DFT results

tetragonal As2 Cs1 Fe2 in I4/mmm, tetragonal; DFT-LDA; net moment: 0.3 μB per atom
trigonal Fe2 Si1 in P-3m1, trigonal; SevenNet-0 (machine-learned potential); volume: 11 Å³ per atom
hexagonal Ba3 N1 Na1 in P6_3/mmc, hexagonal, (11-20) face, 12.5 Å thick film; r2SCAN+D3(BJ); density of states within about 0.2 eV of the Fermi level: 0.760 states/eV per atom
orthorhombic Hf2 O8 Sn1 Zr1 in Immm, orthorhombic; LAK; mean electron mass: 0.64 electron masses
Al2O3 in R3m, (11-20) surface, 7.5 Å film; GGA-PBE (remark: doubtful: it includes the strain energy of another functional's geometry); surface energy: 1.5 J/m² [experiment: Al2O3 (phase not stated): mean surface energy = 0.905 J/m² (polycrystal)]
stishovite (SiO2) in P42/mnm, (110) surface, 11.9 Å film; HSE06@PBE; theoretical band gap: 6.0 eV [experiment: bulk SiO2 (P42/mnm): optical gap = 8.75 eV (single crystal, 290 K, optical absorption threshold)]
hexagonal Ge3 Sn1 in P6_3mc, hexagonal, neutral Vac_Sn center, supercell of 32 atoms; GGA-PBE; mean outward shift of the defect site's first shell of neighbours: -0.331 Å; largest shift of a host atom: 0.513 Å
orthorhombic Cu1 Hg1 I4 Li1 in P222, orthorhombic; GGA-PBE (remark: doubtful); static permittivity: 9
IrPtGe2 in Pmc21, (010) surface, 6.3 Å film; GGA-PBEsol (remark: doubtful: it includes the strain energy of another functional's geometry); surface energy: 2.0 J/m²
trigonal C1 Nb1 Ta1 in P3m1, trigonal, (11-20) face, 6.2 Å thick film; DFT-LDA; density of states within about 0.2 eV of the Fermi level: 0.901 states/eV per atom
tetragonal Au1 Cu1 Sb4 Y2 in P-4m2, tetragonal, neutral Cu_Y center, supercell of 32 atoms; GGA-PBEsol; density of states within about 0.4 eV of the Fermi level: 0.346 states/eV per atom
orthorhombic Ge1 Si1 in Pmma, orthorhombic, neutral Cu_i center, 32-site supercell, μ_Si at the Si-rich limit; MACE-MPA-0 (machine-learned potential); defect formation energy: 1.4 eV
orthorhombic O4 Ta1 W1 in Cmmm, orthorhombic, N_O center (next to 1 Ta and 2 W), 12.5% N doping; DFT-LDA (remark: doubtful: the cells may differ in a second way, such as a distortion that only some of them made, so their differences needn't come from the stated change); lattice constant a: 6.849 Å; lattice constant b: 6.930 Å; lattice constant c: 2.858 Å; mean distance from the doped site to its 3 nearest neighbours: 1.942 Å; change in volume per atom: 1.193 %
D023 ZrAl3 in I4/mmm, W substituting for Zr, 25% W; GGA-PBE; density of states within about 0.4 eV of the Fermi level: 0.355 states/eV per atom
rhombohedral Mg3 O4 Zn1 in R-3m, rhombohedral, (11-20) face, 4.5 Å thick film; MACE-MPA-0 (machine-learned potential); surface energy: 1.9 J/m²
monoclinic Ge1 S2 Se2 Sn1 in Pm, monoclinic, nanosheet, 2-layer stack; r2SCAN+D3(BJ); theoretical smallest direct gap: 0.608 eV